V6AlSb in P-6m2, at 7.5 GPa
functional: PBE
cell volume per atom: 14.2 Å3/atom

La4MnFe3Si4 in P-4m2, +3% biaxial strain in the (110) plane
functional: MACE-MPA-0 (machine-learned potential)
cell volume per atom: 20.8 Å3/atom

intermetallic K3Sr in Pm-3m
functional: SCAN
cell volume per atom: 69.7 Å3/atom

W5Ni in Cmmm, at 7.5 GPa
functional: PBEsol
cell volume per atom: 14.6 Å3/atom

KIr4O8 in I4/m, -1% biaxial strain in the (001) plane
functional: PET-OMAD-S (machine-learned potential)
cell volume per atom: 11.8 Å3/atom
measured: unstrained KIr4O8 (I4/m): volume 12.23 Å³/atom (110 K, diffraction)

strontium aluminum tin oxide (SrAl2SnO6) in I-42m
functional: LDA
cell volume per atom: 10.0 Å3/atom

PTO in Amm2
functional: r²SCAN
cell volume per atom: 12.6 Å3/atom
measured: PbTiO3 (P4mm): volume 12.68 Å³/atom (298 K, diffraction)

CrVB7C in Pm, (001) in-plane biaxial strain of +0.75%
functional: AM05
cell volume per atom: 7.3 Å3/atom

intermetallic CoPdNi in P3m1, (11-20) in-plane biaxial strain of -3%
functional: SevenNet-0 (machine-learned potential)
cell volume per atom: 12.3 Å3/atom

SiGe in Imm2, -2.25% biaxial strain in the (100) plane
functional: Tersoff (force field)
cell volume per atom: 20.6 Å3/atom

Ir2Ni2SiGe3 in Pm, +1% biaxial strain in the (001) plane
functional: PBEsol
cell volume per atom: 14.1 Å3/atom

zirconium monoarsenide in F-43m
functional: PET-OMat-S (machine-learned potential)
cell volume per atom: 27.9 Å3/atom
measured: ZrAs (P63/mmc): volume 20.16 Å³/atom (diffraction)

indium nitride in P-6m2
functional: LDA
cell volume per atom: 12.6 Å3/atom
measured: InN (P63mc): volume 15.39 Å³/atom (diffraction)

InAl3B2N6 in P3m1
functional: LDA
cell volume per atom: 9.5 Å3/atom

hafnium cobalt palladium silicide (HfCo2PdSi4) in Pm
functional: r²SCAN
cell volume per atom: 13.6 Å3/atom

SnSiGe2 in R3m
functional: GFN1-xTB (tight binding)
cell volume per atom: 25.3 Å3/atom